Simulation summary

| Crystal | Symmetry | Functional | Volume [Å³/atom] | experimental value |
|---|---|---|---|---|
| GaNbO4 | #82 | r2SCAN+rVV10 | 23.4 | GaNbO4 (C2): volume = 12.59 Å³/atom (diffraction) |